First-principles data

CuAgAl2S2Te2 (P1) (P1 order with 67% unlike pairs) was studied in r²SCAN, where its a-axis length equals 5.806 Å, its cell parameter along the b axis equals 5.846 Å, its lattice parameter c equals 6.868 Å, its D_calc equals 4.727 g cm⁻³ and its mean nearest-neighbour distance equals 2.402 Å.

PtSn2Nb2S10 (P-3m1) was studied in HSE06+D3(BJ), where its D(E) averaged from about 0.4 eV below to about 0.4 eV above E_F equals 0.203 states/eV per atom.

Within GGA-PBEsol, TaNbNi4 (P-3m1) is found to have a frequency of the lowest Γ-point optical mode (negative values denote imaginary frequencies) of 78.32 cm-1.

PdSn4 (Ccce) was studied in GGA-PBEsol, where its cell volume per atom equals 23.6 Å^3/atom. When it is measured, the volume is 23.55 Å³/atom (diffraction).

Within r2SCAN-L, tetrataenite (FeNi) is found to have a total magnetic moment per atom of 1.65 Bohr magnetons per atom. When Fe0.5Ni0.5 (alloy, Fm-3m) is measured, the saturation moment per atom is 1.69 μB (experimental value quoted from Swartzendruber et al.).

Rb2LiCrI6 (P-3m1) was studied in AM05, where its total magnetic moment per atom equals 0.30 Bohr magnetons per atom.

Within r²SCAN, Y4GaAlN6 (C2/m) (on the lattice of Y4GaScN6) is found to have a calculated E_g^dir of 1.906 eV.

ZrMoCrN3 (Imm2) was studied in GGA-PBEsol, where its cell volume per atom equals 10.1 Å^3/atom.

Within r²SCAN, Ta3Cr2 (I4/mmm) (+1.2% biaxial strain in the (001) plane) is found to have a D(E) averaged from about 0.2 eV below to about 0.2 eV above E_F of 1.143 states/eV per atom, a strain energy of 4.751 meV atom⁻¹ and a mean in-plane normal stress in the tension-positive convention of 4.187 GPa.

Ga5Sb3Se3 (Pmm2) was studied in PET-MAD-S 1.6 (machine-learned potential), where its ΔH_f equals -0.41 eV atom⁻¹.

Within BLYP, Cr2FePt9 (P4/mmm) is found to have a D(E) averaged from about 0.4 eV below to about 0.4 eV above E_F of 1.147 states/eV per atom, a spin polarization near the Fermi level of 24.92 % and a largest atomic spin magnetic moment of 3.214 Bohr magnetons.

Within r²SCAN, MoPt2 (Immm) (-1% biaxial strain in the (010) plane) is found to have a maximum first-shell Mo–neighbour separation r_max of 2.770 Å and an out-of-plane strain ε_⊥ for the (010) orientation of 1.004 %.

MoAg2Co (Cmcm) was studied in MACE-MPA-0 (machine-learned potential), where its frequency of the lowest Γ-point optical mode (negative values denote imaginary frequencies) equals -57.67 cm-1.

In2Al3P4Sb (Imm2) (on the lattice of In2Al3As4Sb) was studied in HSE, where its calculated E_g^dir equals 1.376 eV.

IrCo3 (Imm2) (+0.8% biaxial strain in the (001) plane) was studied in GGA-PBEsol, where its total magnetic moment per atom equals 1.28 Bohr magnetons per atom.

Within LDA, Cd3HgS4 (Amm2) is found to have a calculated E_g^dir of 0.307 eV.

Pt2Co5Cu (Cmmm) was studied in GGA-PBEsol, where its ΔH_f equals 0.00 eV atom⁻¹.

Within r²SCAN, orthorhombic AgCNS (-2% uniaxial strain along [001]) is found to have a cell volume per atom of 19.8 Å^3/atom. In experiments on unstrained AgCNS (Pnnm), the volume is 20.16 Å³/atom (diffraction).

NaAg2AlBr6 (Fm-3m) was studied in MS-B86bl (remark: doubtful), where its m_h* (harmonic average over directions) equals 1.415 m_0.

Al3N2As (I-4m2) was studied in r²SCAN, where its D_calc equals 3.725 g cm⁻³, its mean nearest-neighbour distance equals 2.020 Å, its a-axis length equals 3.433 Å, its lattice parameter c equals 13.91 Å and its average Al-site bond length (first coordination sphere) equals 1.960 Å.

Within N12, EuIn2 (Imma) (remark: doubtful: it includes the strain energy of another functional's geometry) is found to have a ΔH_f of -0.43 eV atom⁻¹.

Within GGA-PBEsol, Pd8SeS (P-4) is found to have a calculated band-gap energy of 0.00 eV.

Nb3Au2 (I4/mmm) was studied in r²SCAN, where its cell volume per atom equals 17.7 Å^3/atom. When it is measured, the volume is 17.34 Å³/atom (diffraction).

Hf3ZrO8 (I-42m) (-1% biaxial strain in the (001) plane) was studied in HSE06@PBE, where its calculated E_g^dir equals 6.499 eV.